Computed values

ScNiF<sub>5</sub> (scandium nickel fluoride) (#15), neutral point defect He<sub>i</sub>, periodic cell with 28 atoms / r2SCAN+rVV10 (remark: not the ground state) / calculated largest gap near E<sub>F</sub>: 3.060 eV / calculated E<sub>LUMO</sub> − E<sub>HOMO</sub>: 3.060 eV
In<sub>3</sub>Lu<sub>3</sub>Te<sub>2</sub>Se<sub>4</sub> (#1) / PET-OMAD-S (machine-learned potential) / compression modulus: 28 GPa
Cs<sub>4</sub>IrS<sub>4</sub> (cesium iridium sulfide) (#12) / r²SCAN (remark: not the ground state) / formation energy from the elements: -0.96 eV per atom
spinel Ga<sub>2</sub>ZnO<sub>4</sub>, point defect Co<sub>Zn</sub>, 1 out of 4 / HSE / a: 8.339 Å / average nearest-neighbor distance at the 4-coordinate dopant site: 1.981 Å / change in average atomic volume: 0.110 %
Ti<sub>2</sub>VNb<sub>2</sub>Cr<sub>2</sub> intermetallic (#12) / HSE / D(E) averaged from about 0.4 eV below to about 0.4 eV above E<sub>F</sub>: 0.886 states/eV per atom / Ti<sub>3</sub>Nb<sub>2</sub>Cr<sub>2</sub>–V<sub>3</sub>Nb<sub>2</sub>Cr<sub>2</sub> mixing energy (C2/m endmembers as reference): 36.84 meV per atom
SrY<sub>3</sub>Zn<sub>4</sub> intermetallic (#123), point defect Ba<sub>Sr</sub>, 1 out of 4 / WC (remark: doubtful: it includes the strain energy of another functional's geometry) / substitutional energy: 0.42 eV
4H-Ge, point defect Ir<sub>Ge</sub> (site 2 of 2), 1 out of 32 / LDA / calculated E<sub>LUMO</sub> − E<sub>HOMO</sub>: 0.000 eV
CsVSe<sub>2</sub> (cesium vanadium selenide) (#15), (001)-oriented surface, 10.6 Å thick / HSE (remark: doubtful: this k-mesh is coarse for a metal) / E<sub>vac</sub> − E<sub>VBM</sub>: 4.74 eV
PdIn2 (I4/mcm), neutral Pd interstitial, 24-atom cell, In-rich / HSE (remark: doubtful: it includes the strain energy of another functional's geometry) / formation enthalpy: 1.78 eV
AgSnSb (silver tin antimonide) (#216) / GGA-PBEsol / cell volume per atom: 25.5 Å³/atom
Mg6Pd2Zn (P-3m1), Ag substituting for Mg (next to 3 Mg, 3 Pd and 1 Zn), 1 in 24 / r²SCAN / D(E) averaged from about 0.4 eV below to about 0.4 eV above E<sub>F</sub>: 0.280 states/eV per atom
CaPdNiP<sub>2</sub> (calcium palladium nickel phosphide) (#119), (100)-oriented surface, 6.0 Å thick / MS-B86bl (remark: doubtful: it includes the strain energy of another functional's geometry) / surface energy per unit area: 0.99 J m-2
Hf<sub>2</sub>Zr<sub>2</sub>Al<sub>3</sub> intermetallic (#65) / LAK / D(E) averaged from about 0.4 eV below to about 0.4 eV above E<sub>F</sub>: 0.481 states/eV per atom
L12 GaFe<sub>3</sub> / SevenNet-l3i5 (machine-learned potential) / cell volume per atom: 12.2 Å³/atom [expt.: volume 12.67 Å³/atom (diffraction)]
InBa<sub>2</sub>O<sub>3</sub>Br (#129), (100)-oriented surface, 8.5 Å thick / N12-SX / calculated minimum direct band gap: 2.916 eV
Mg<sub>5</sub>Pd<sub>6</sub>Sn intermetallic (#10), (001)-oriented surface, 13.2 Å thick / HSE / D(E) averaged from about 0.2 eV below to about 0.2 eV above E<sub>F</sub>: 0.312 states/eV per atom